DFT results

crystal	symmetry	system	functional	remark	result	measured
InGa5B2Sb8	R3m	-2% uniaxial strain along [11-20]	r2SCAN	-	cell length a 4.221 Å; c lattice constant 83.76 Å; crystallographic density D_x 5.700 g/cm3; nearest-neighbor distance averaged over all atoms 2.517 Å; shortest Ga–neighbor distance in the first coordination shell 2.596 Å; longest Ga–X distance (X = first-shell neighbor) 2.645 Å	-
Nb3Sb	Pm-3n	at 4 GPa	PET-OMAD-S (machine-learned potential)	-	cell volume per atom 17.6 A^3/atom	Nb3Sb (Pm-3n) at ambient pressure: volume = 18.24 Å³/atom (diffraction)
AsB2N	P-4m2	at 4 GPa	SG4	-	lowest zone-center optical phonon frequency (negative if imaginary) 294.0 1/cm	-
CNNb2Ta2	P3m1	-	r2SCAN	-	cell length a 3.116 Å; c lattice constant 9.793 Å; crystallographic density D_x 11.57 g/cm3; nearest-neighbor distance averaged over all atoms 2.179 Å	-
Be7CdS5Se3	P3m1	-	PET-OMat-S+D3(BJ) (machine-learned potential)	-	lowest zone-center optical phonon frequency (negative if imaginary) 35.75 1/cm	-
MgAuAl4	C2/m	-	HSE06	-	cell volume per atom 17.1 A^3/atom	-
TiCo3	R-3m	-	r²SCAN+rVV10	doubtful	magnetic moment per atom 0.70 μ_B/atom	-
MgGaTlSe2Te2	C2	-	r2SCAN	without LO-TO splitting	highest Γ-point phonon frequency 258 1/cm	-
Zr5Li	P4/mmm	-	PBEsol	-	stiffness matrix element C33 58.19 GPa; stiffness matrix element C44 46.65 GPa; Drude ħω_p (rms average over x, y and z) 3.912 eV; ω_p (basal plane) 4.356 eV; product of resistivity and electron mean free path, averaged over directions 11.64 10⁻¹⁶ Ω m²; bulk resistivity × MFP, basal plane 9.258 10⁻¹⁶ Ω m²	-
CdS4SeZn4	R3m	-	r2SCAN	-	enthalpy of formation -0.90 eV atom⁻¹	-
Ni2SbZn	Fm-3m	-	r2SCAN	-	cell volume per atom 13.6 A^3/atom	-
AgAlSe2	P-4m2	-	r²SCAN0	-	cell volume per atom 24.4 A^3/atom	AgAlSe2 (I-42d): volume = 23.83 Å³/atom (diffraction)